DFT results

Formula; Symmetry; Case; Method; Result; experiment
InGaAlAs₃; P3m1; Mg substituting for In, 1 of 4 replaced; r2SCAN; "unit-cell parameter a 4.076 Å; c-axis lattice parameter 10.18 Å; average bond length at the dopant site (4 nearest neighbors) 2.551 Å; relative variation of the volume per atom -0.910 %"; -
HfZr3O8; I-42m; Y substituting for Zr (site 2 of 2), 8.33% Y; r2SCAN; "unit-cell parameter a 5.104 Å; c-axis lattice parameter 10.44 Å; average bond length at the dopant site (4 nearest neighbors) 2.248 Å; relative variation of the volume per atom 1.016 %"; -
BiCuSeO; P4/nmm; P substituting for O, 1 of 8 replaced; LDA; "unit-cell parameter a 3.948 Å; c-axis lattice parameter 8.862 Å; average bond length at the dopant site (4 nearest neighbors) 2.552 Å; relative variation of the volume per atom 4.863 %"; -
Ti₂HfCN₂; Immm; Bi substituting for Ti, 25% Bi-doped; r2SCAN; "unit-cell parameter a 3.218 Å; lattice parameter b 4.557 Å; c-axis lattice parameter 9.595 Å; average bond length at the dopant site (6 nearest neighbors) 2.410 Å; relative variation of the volume per atom 11.58 %"; -
2H-ZnSe; -; -; PBE; "unit-cell parameter a 4.043 Å; c-axis lattice parameter 6.640 Å; crystal density 5.100 g/cm3; mean nearest-neighbor separation 2.479 Å; shortest interatomic distance 2.479 Å"; a = 4.003, c = 6.54 Å (wurtzite), density = 5.26 g/cm³ (wurtzite, 300 K)
TaMo; Cmmm; Fe substituting for Mo, 25% Fe; PBE; "unit-cell parameter a 3.207 Å; lattice parameter b 4.627 Å; c-axis lattice parameter 4.424 Å; average bond length at the dopant site (8 nearest neighbors) 2.773 Å; relative variation of the volume per atom -2.980 %"; -
HfZrTiSe₆; -; Bi substituting for Ti in a sheet, 1 of 4 replaced; PBEsol; "unit-cell parameter a 6.389 Å; height difference Δz between the highest and lowest atoms 3.293 Å; average bond length at the dopant site (6 nearest neighbors) 2.866 Å; relative variation of the area per atom 2.631 %"; -
Sb₂OS₂; -; two-dimensional (2D) nanosheet; r2SCAN; "unit-cell parameter a 4.060 Å; lattice parameter b 10.23 Å; mean nearest-neighbor separation 2.275 Å; height difference Δz between the highest and lowest atoms 3.112 Å; average bond length from Sb to its 3 closest atoms 2.365 Å"; -
Sb2SeTe2; Cm; I substituting for Te (site 4 of 4), 6.25% I; PBE+D3(BJ); "unit-cell parameter a 19.90 Å; lattice parameter b 4.202 Å; c-axis lattice parameter 7.275 Å; average bond length at the dopant site (6 nearest neighbors) 3.226 Å; relative variation of the volume per atom 1.132 %"; -
TiPN₃; Amm2; -; PBEsol; "unit-cell parameter a 2.821 Å; lattice parameter b 5.328 Å; c-axis lattice parameter 8.508 Å"; -
MnP-type IrSi; -; -; PBEsol; "unit-cell parameter a 5.532 Å; lattice parameter b 3.244 Å; c-axis lattice parameter 6.263 Å; crystal density 13.02 g/cm3; mean nearest-neighbor separation 2.413 Å; shortest interatomic distance 2.413 Å"; a = 5.546 Å (powder, on the paper's own axes), density = 13.1 g/cm³
In6Se5S; Cm; -; PBE+D3(BJ); "unit-cell parameter a 6.949 Å; lattice parameter b 12.03 Å; c-axis lattice parameter 8.589 Å; crystal density 5.358 g/cm3; mean nearest-neighbor separation 2.621 Å; lattice angle β of the conventional cell 105.6 degrees"; -
ThRhAl; P6̄2m; -; r2SCAN; "unit-cell parameter a 7.163 Å; c-axis lattice parameter 4.158 Å"; a = 7.183, c = 4.12 Å
MgCd₂ZnTe₄; I4̄; Bi substituting for Te, 12.5% Bi-doped; PBEsol; "unit-cell parameter a 6.304 Å; c-axis lattice parameter 13.11 Å; average bond length at the dopant site (4 nearest neighbors) 2.799 Å; relative variation of the volume per atom 0.689 %"; -
BiSb₃Se₂Te₄; -; two-dimensional (2D) nanosheet; PBE; "unit-cell parameter a 4.247 Å; lattice parameter b 7.368 Å; height difference Δz between the highest and lowest atoms 7.162 Å"; -
In₂Ga₃AlAs₆; P3m1; Si substituting for Ga (site 3 of 3), 16.7% Si-doped; PBEsol; "unit-cell parameter a 4.127 Å; c-axis lattice parameter 19.93 Å; average bond length at the dopant site (4 nearest neighbors) 2.429 Å; relative variation of the volume per atom -0.249 %"; -